| Crystal | Space group | System | observed | Method | Remark | Result |
|---|---|---|---|---|---|---|
| GaHSiSr | P3m1 | - | - | DFT (r2SCAN) | without LO-TO splitting | highest zone-center phonon frequency 1173 cm-1 |
| Ir8Te5S7 | P1 | -1.2% biaxial strain in the (001) plane | - | DFT (r2SCAN) | - | lattice constant a 6.330 Å; lattice constant b 6.496 Å; lattice constant c 9.019 Å; density 10.75 g/cm³; mean distance to the nearest neighbour 2.425 Å; shortest distance from Te to its first shell of neighbours 2.481 Å |
| CrIrMn2 | Fm-3m | - | - | MS-PBEl | doubtful | net magnetic moment 1.25 μB/atom |
| CdCr2O6V | R3 | ordering with R3 symmetry, 38% of pairs unlike | - | DFT (r2SCAN) | doubtful: the run may have ended in a false, metastable or unconverged electronic or spin state | energy relative to the R3 order with 100% unlike pairs -4.275 meV/atom |
| tungsten diselenide (WSe2) | P-3m1 | P = 8 GPa | - | DFT (LDA) | - | density of states within about 0.2 eV of the Fermi level 0.334 states/eV per atom; mean Fermi velocity 5.217 10⁵ m/s; enthalpy relative to the P-6m2 structure 141.8 meV/atom |
| GaInN4ScY | Pm | - | - | PET-OMat-S (machine-learned potential) | - | formation energy -0.87 eV/atom |
| CH4P2Se | P21212 | P = 0.5 GPa | - | HSE06+D3 | - | volume 16.0 Å³/atom |
| table salt (NaCl) | R3m | (11-20)-plane biaxial strain: +3%, cell clamped out of plane | - | DFT-PBEsol | - | energy relative to the unstrained cell 4.115 meV/atom; mean in-plane stress, positive in tension 0.975 GPa |
| diiron silicide (Fe2Si) | P4/mmm | antiferromagnetic order between adjacent (110) planes | - | DFT (r2SCAN) | - | net magnetic moment 0.00 μB/atom |
| ordered Ga0.625Al0.375Se0.625S0.375 | P3m1 | P = 6 GPa | - | HSE12 | - | calculated smallest direct gap 2.849 eV |
| GeNbTa | P-62m | - | - | DFT-PBEsol | - | calculated band gap 0.00 eV |
| GeORb | I4/mmm | - | - | MVS | - | density of states within about 0.2 eV of the Fermi level 0.166 states/eV per atom |
| Sr2CuWO6 | I4/m | +1.5% biaxial strain in the (100) plane | unstrained Sr2CuWO6 (I4/m): volume = 12.32 Å³/atom (diffraction) | DFT (r2SCAN) | - | volume 12.7 Å³/atom |
| ClEuF | P4/nmm | - | - | hybrid DFT (HSE06) | - | net magnetic moment 2.33 μB/atom |
| Co3IrMoNi3 | P-4m2 | - | - | DFT-PBEsol | - | formation energy 0.03 eV/atom |
| carbon dioxide-III | - | uniaxially strained by -1.2% along [100] | - | r²SCAN+D3(BJ) | - | mean electron effective mass 0.71 m_e |
| Ag3Cu2NiSb2 | R3m | - | - | DFT (LDA) | - | formation energy 0.15 eV/atom |
| PtRh2Y3 | P4/mmm | - | - | DFT-PBEsol | - | calculated band gap 0.00 eV |
| ordered WReS2.5Te1.5 | P3m1 | (0001)-plane biaxial strain: +2% | - | r²SCAN+D3(BJ) | - | density of states within about 0.4 eV of the Fermi level 0.406 states/eV per atom; energy relative to the unstrained cell 9.891 meV/atom; mean in-plane stress, positive in tension 3.710 GPa |
| BaAlCuS3 | Cmcm | - | - | vdW-DF2 | doubtful: it includes the strain energy of another functional's geometry | formation energy -1.26 eV/atom |
| ClHMg | P63/mmc | (11-20)-plane biaxial strain: +2.25%, cell clamped out of plane | - | DFT (LDA) | - | hole mass (harmonic mean over directions) 0.737 m_e |
| Ag3Sc3Se4Te2 | C2/m | applied [001]–[010] shear of +1.12% | - | PET-OMat-S (machine-learned potential) | - | energy relative to the unstrained cell 0.090 meV/atom; shear stress 0.106 GPa |
| CH3N3O2S | P-1 | uniaxially strained by +1% along [001] | - | vdW-DF3-opt1 | - | calculated band gap 4.28 eV |
| iron trigallide (FeGa3) | P42/mnm | uniaxially strained by +0.75% along [100] | - | DFT (r2SCAN) | - | calculated smallest direct gap 0.906 eV |
| As5BGa3In | R3m | - | - | SCAN | - | density of states within about 0.2 eV of the Fermi level 0.027 states/eV per atom |
| WIr2 | C2/m | on the lattice of WCo2 | - | r²SCAN+rVV10 | - | density of states within about 0.2 eV of the Fermi level 0.572 states/eV per atom |
| HfNb2Pd15Si3 | Cmmm | uniaxially strained by +0.8% along [010] | - | PET-OMAD-S (machine-learned potential) | - | energy relative to the unstrained cell 0.641 meV/atom; uniaxial stress, positive in tension 1.708 GPa |
| Al2Cu3Hf2Rh | P3m1 | - | - | DFT-PBEsol | - | density of states within about 0.2 eV of the Fermi level 0.503 states/eV per atom |
| Ba3F8O6PbW2 | P1 | - | - | DFT (r2SCAN) | - | density 6.630 g/cm³; mean distance to the nearest neighbour 2.145 Å; lattice constant a 7.158 Å; lattice constant b 7.345 Å; lattice constant c 7.404 Å; mean distance from the Pb site to its 8 nearest neighbours 2.675 Å |
| GaPd2 | C2/m | - | GaPd2 (Pnma): volume = 14.54 Å³/atom (diffraction) | DFT-PBEsol | - | volume 14.4 Å³/atom |
| LaMgNi2Sb2 | P-3m1 | - | - | DFT-PBEsol | - | formation energy -0.66 eV/atom |
| Br2O2Te | P4/mmm | - | - | rMGGAC | - | density of states within about 0.2 eV of the Fermi level 0.434 states/eV per atom |